Computed values

| Formula | Space group | Method | Result | experimental value |
|---|---|---|---|---|
| Cs2SrPbF6 | R-3 | r2SCAN | volume 21.9 Å³/atom | - |
| Zr-Nb compound ZrNb3 | P4/nmm, tetragonal | linear response in PBEsol | electron-phonon coupling λ 1.71 | ZrNb3 (alloy, Im-3m): electron–phonon coupling constant = 1.3 (proximity electron tunnelling spectroscopy) |
| NaAuTe | Pnma | r2SCAN+rVV10 | formation energy -0.56 eV/atom | - |
| NiGe3P4 | P-43m, cubic | r2SCAN+rVV10 | magnetic moment 0.00 μB/atom | - |